Simulation summary

crystal	symmetry	case	method	remark	result	experiment
ScAl2InO6	Cm	-	GGA-PBEsol	-	calculated E_gap 2.41 eV	-
hcp yttrium(0001) slab	-	d_slab = 11.1 Å	DFT-LDA	doubtful: it includes the strain energy of another functional's geometry	surface energy per unit area 1.24 J m⁻²	-
Ge1 Mg1 O4 Zn1	C2/m	-	GGA-PBE	-	atomic volume 11.5 A^3/atom	-
Pt1 Se1 Sn1	P213	-	GGA-PBE	-	formation energy -0.56 eV/atom	-
Mg6SbPAs2	Fmm2	-	GGA-PBE	doubtful: it includes the strain energy of another functional's geometry	ΔH_mix relative to Mg3PAs (Pm) and Mg3SbAs (Pm) -3.085 meV/atom	-
15R-ZnS	R3m	neutral Zn vacancy (site 5 of 5), 40-atom cell	GGA-PBEsol	-	calculated max. energy gap near E_F 2.091 eV; calculated highest occupied to lowest unoccupied eigenvalue gap 0.000 eV	undoped ZnS (β, F-43m): band gap = 3.6 eV (0 K)
O8 Sn3 Zn2	P63mc	nitrogen replacing oxygen (next to 3 Sn), substituted fraction x = 1/16	HSEsol	-	calculated max. energy gap near E_F 2.060 eV; calculated highest occupied to lowest unoccupied eigenvalue gap 2.060 eV; total spin moment per cell 1 μ_B; largest on-site spin moment 0.565 μ_B	-
GaAlO3	R-3	(11-20) surface, 7.3 Å film	GGA-PBEsol	-	calculated E_gap 2.34 eV	GaAlO3 (alloy, R-3c): band gap = 6.45 eV (film, XPS energy-loss onset)
Hf1 N2 Ti1	P1	neutral titanium monovacancy (site 1 of 3), pure-element reservoirs, 24-atom supercell	SevenNet-0 (machine-learned potential)	-	formation enthalpy 3.13 eV	-
C1 Ge1 Si2(11-20) slab	P3m1	d_slab = 8.6 Å	r²SCAN	-	VBM depth below vacuum 4.80 eV	-
Ru (ruthenium metal)	-	-	GGA-PBEsol	-	electronic density of states near the Fermi level (within about 0.2 eV) 0.763 states/eV per atom; average band velocity magnitude at E_F 7.008 10⁵ m/s	-
Remeika phase La3Co4Sn13	-	-	MACE-MPA-0 (machine-learned potential)	-	formation energy -0.41 eV/atom	-
Cs1 K1 Nb2 O6	P4/mmm	-	r²SCAN	-	unit-cell parameter a 5.744 Å; c-axis length 4.054 Å; ρ_calc 5.634 g/cm³; avg. NN distance r_NN 2.194 Å; mean Cs–neighbor distance (12 nearest neighbors) 2.893 Å	-
rutile chromium dioxide	-	neutral interstitial oxygen, 24-atom simulation cell	GGA-PBEsol	-	electronic density of states near the Fermi level (within about 0.4 eV) 0.334 states/eV per atom; spin polarisation in the vicinity of the Fermi level 95.80 %; total spin moment per cell 16 μ_B; largest on-site spin moment 1.751 μ_B	-
C5 Si4 Sn1	P3m1	neutral antisite silicon on the tin sublattice, pure-element reservoirs, 40-atom supercell	DFT-LDA	doubtful: it includes the strain energy of another functional's geometry	formation enthalpy -2.66 eV	-
RhO2	P42/mnm	-	SevenNet-l3i5 (machine-learned potential)	-	atomic volume 10.8 A^3/atom	-
VSe2 (vanadium diselenide)	P-3m1	2D sheet, layer count 3	PBE+D3(BJ)	not the ground state	electronic density of states near the Fermi level (within about 0.2 eV) 0.652 states/eV per atom; spin polarisation in the vicinity of the Fermi level -4.24 %; largest on-site spin moment 0.431 μ_B	-
Ge1 N2 O1 Si1(001) slab	P21	d_slab = 9.7 Å	RPBE	doubtful: it includes the strain energy of another functional's geometry	surface energy per unit area 1.36 J m⁻²	-
Mo3 Te8 W1	Imm2	neutral tellurium monovacancy (site 2 of 4), 24-atom simulation cell	optB88-vdW	-	calculated highest occupied to lowest unoccupied eigenvalue gap 0.076 eV	-
Mo1 Nb1 S1 Se3	P3m1	tantalum replacing niobium (next to 3 S and 3 Se), 16.7% Ta-doped	GFN1-xTB (tight binding)	doubtful: it relaxed to a cell whose proportions differ from the given one's by over 8%	electronic density of states near the Fermi level (within about 0.4 eV) 0.509 states/eV per atom	-
Cd1 H4 O4 Zn1	P2/m	2D sheet, layer count 2	r2SCAN+rVV10	-	conduction band minimum below the vacuum level 1.59 eV	-
Si3CGe2	Cm	neutral Ge interstitial, 36-atom cell	r²SCAN	-	electronic density of states near the Fermi level (within about 0.4 eV) 0.070 states/eV per atom	-
BN	P-6m2	sheet, 1 layer	HSE	-	calculated smallest direct gap 6.083 eV	BN (hexagonal (layered), P63/mmc): smallest direct gap = 6.42 eV (film, 300 K, photocurrent excitation spectroscopy)
Si2 Sn1(100) slab	Imma	4.0 Å slab, dangling bonds saturated with H	GGA-PBEsol	-	calculated E_gap 1.33 eV	-